Simulation summary

Task: estimate the AM05+SOC result for Nb3Ru [Fm-3m].
Answer: calculated band gap 0.00 eV

Q: What does SevenNet-0 (machine-learned potential) give for sodium hexachlorostannate(IV) (Na₂SnCl₆) [#162]?
A: The average volume per atom is 26.7 A^3/atom.

Task: estimate the r²SCAN result for In3AlN3As [Pmm2].
Answer: average DOS within approximately ±0.2 eV of the Fermi level 0.109 states/eV per atom

Task: estimate the r²SCAN result for CdPb₃S₄ [#221].
Answer: average volume per atom 25.2 A^3/atom

Q: What does r²SCAN give for Pd₂CuIn [#123]?
A: The average volume per atom is 15.3 A^3/atom.

Q: What does r²SCAN-L give for titanium nickel tin (TiNiSn) [#194]?
A: The average DOS within approximately ±0.2 eV of the Fermi level is 0.940 states/eV per atom.

Task: estimate the r²SCAN result for Sr₂CaO₃ [#164].
Answer: elastic-constant Debye temperature T_D 494.7 K

Task: estimate the r²SCAN-L result for CoAu₅ [#65] (remark: not the ground state).
Answer: total magnetic moment per atom 0.32 μB per atom

Q: What does GGA-PBEsol give for InScO3 [Imma]?
A: The electron effective mass is 0.32 m_e.

Task: estimate the SCAN result for niobium diphosphide (NbP₂) [#191].
Answer: calculated band gap 0.00 eV

Task: estimate the HSE result for CuHf₂P₃ [#115].
Answer: bulk modulus K 136 GPa

Q: What does LDA give for silica (SiO₂) [#40]?
A: The average volume per atom is 13.4 A^3/atom.
Experimentally, SiO2 (P3121) has a volume of 12.58 Å³/atom (diffraction).

Q: What does PET-OMAD-S (machine-learned potential) give for HgZn₂Te₃ [#156]?
A: The formation energy per atom is -0.30 eV atom⁻¹.

Q: What does PET-MAD-S 1.6 (machine-learned potential) give for ordered NbAs₀.₂₅P₀.₇₅ [#25] (-1.5% isotropic strain within the (001) plane)?
A: The average volume per atom is 16.1 A^3/atom.

Task: estimate the r²SCAN result for LiZrIrNi [#216] (remark: without LO-TO splitting).
Answer: maximum zone-center phonon frequency (no LO-TO splitting) 409 cm-1

Task: estimate the DSH result for Sr4In6O12Te [I-43m].
Answer: calculated band gap 3.35 eV

Task: estimate the r²SCAN+SOC result for MgHf₃N [#221].
Answer: average DOS within approximately ±0.2 eV of the Fermi level 0.555 states/eV per atom

Q: What does r²SCAN+rVV10 give for 3R-MoTe2 [R3m] (+1.5% biaxial strain in the (0001) plane)?
A: The relative change in the (0001) interplanar spacing is -1.121 %.

Task: estimate the GGA-PBEsol result for Zr₄W₄Al₃Ga [#38] (keeping the Zr₄Nb₄Al₃Ga lattice).
Answer: calculated band gap 0.00 eV

Q: What does LAK give for MgHfIr2 [Fm-3m]?
A: The average volume per atom is 16.3 A^3/atom.

Q: What does MACE-MPA-0 (machine-learned potential) give for MoMnAl [#107]?
A: The frequency of the lowest Γ-point optical mode (negative values denote imaginary frequencies) is 163.9 cm-1.

Task: estimate the r²SCAN result for Ag₄Cu₂Ga [#139].
Answer: formation energy per atom 0.12 eV atom⁻¹

Q: What does AM05 give for Al₂BP₃ [#119]?
A: The electron effective mass is 0.33 m_e.

Q: What does LDA give for Hf2MoAg [P4/mmm] (remark: without LO-TO splitting)?
A: The maximum zone-center phonon frequency (no LO-TO splitting) is 203 cm-1.